orthorhombic ordered Mg₀.₂Zn₀.₈S [Imm2] by LDA → calculated energy gap 2.01 eV
monoclinic Co₆Pd [C2/m] by LDA (VWN) → calculated energy gap 0.00 eV
monoclinic RbAuI₃ [C2/m], (1 0 0) slab, 11.7 Å thick by PBEsol → calculated energy gap 0.54 eV; vs expt.: bulk RbAuI3 (distorted double perovskite, monoclinic, C2/m): band gap = 1.11 eV (powder absorption spectroscopy)
rhombohedral TiBiSc₂O₆ [R3] by r2SCAN → calculated energy gap 0.57 eV
monoclinic TaVO₅ [P2₁/m], (0 1 0) slab, 7.5 Å thick by r2SCAN+rVV10 → calculated energy gap 2.01 eV
monoclinic ordered MoSe₀.₅S₁.₅ [Cm], 2D sheet, 2-layer slab by PBE+D3(BJ) → calculated energy gap 1.14 eV; vs expt.: MoSe0.5S1.5 (alloy, P63/mmc): optical gap = 1.79 eV (1 layer, photoluminescence)
cubic ordered Al₀.₇₅In₀.₂₅N [P4̄3m] by PBE0 → calculated energy gap 4.50 eV
monoclinic Tl₃AsSe₂S [Cm] by PW91 → calculated energy gap 0.33 eV
trigonal GaBSb₂ [P3m1], (112̄0) slab, 4.0 Å thick by PBE+D3 → calculated energy gap 0.90 eV
rhombohedral BiSb [R3m], (112̄0) slab, 11.2 Å thick by PBE0@PBE (remark: doubtful: the step to a band edge, which was taken from another method's bands, may not hold here) → calculated energy gap 0.78 eV
BaSrTi2O6 [Fm-3m] by HSE06 → calculated energy gap 3.29 eV; vs expt.: Ba0.5Sr0.5TiO3 (alloy, Pm-3m): optical gap = 3.2 eV (film, spin-coated at 8000 rpm on Si(100), annealed 850 C, reflectance Tauc plot)
GaAl4As5 [I-4], (100) surface, 18.0 Å film by HSE06 → calculated energy gap 1.23 eV
Mg3ZnO4 [R-3m], (11-20) surface, 4.5 Å film by PBE+D3(BJ) → calculated energy gap 0.58 eV
cotunnite-type BaH₂, (0 1 0) slab, 6.2 Å thick by optB88-vdW → calculated energy gap 2.50 eV
zinc-blende CuCl [F4̄3m] by r2SCAN → calculated energy gap 0.97 eV; vs expt.: band gap = 3.5 eV (direct)
rutile SnO₂, (1 0 0) slab, 12.1 Å thick by HSE06@PBE → calculated energy gap 2.99 eV; vs expt.: bulk SnO2 (rutile, P42/mnm): band gap = 3.5 eV
monoclinic Hf₃SnSe₂S₆ [C2/m], 2D sheet, 2-layer slab by PBE+D3(BJ) → calculated energy gap 0.00 eV
sellaite (MgF₂), (1 1 0) slab, 13.1 Å thick by PBE0 → calculated energy gap 8.95 eV; vs expt.: bulk MgF2 (P42/mnm): band gap = 12.4 eV (reflectance)
orthorhombic CrFeRh₂ [Pmmm], (1 1 0) slab, 4.2 Å thick by PBEsol (remark: doubtful) → calculated energy gap 0.00 eV
orthorhombic PdSeS [Pca2₁], (1 0 0) slab, 11.4 Å thick by HSE03 → calculated energy gap 0.00 eV; vs expt.: bulk PdSeS (alloy, Pbca): band gap = 0.65 eV
hexagonal PtAu [P6̄m2], (112̄0) slab, 5.6 Å thick by WC → calculated energy gap 0.00 eV; vs expt.: bulk Au0.5Pt0.5 (alloy): band gap = 0 eV (metallic, no gap)
zinc-blende AlAs [F-43m], (110) surface, 16.2 Å film by PBEsol+D3 → calculated energy gap 0.93 eV; vs expt.: bulk AlAs (zinc blende, F-43m): band gap = 2.15 eV (300 K, indirect)
SnPtS₄, 2D sheet by HSE03 → calculated energy gap 1.95 eV
ZrRu2 [P63/mmc], (10-10) surface, 4.4 Å film by PBEsol → calculated energy gap 0.00 eV; vs expt.: bulk ZrRu2 (C14, P63/mmc): band gap = 0 eV (a metal, no gap)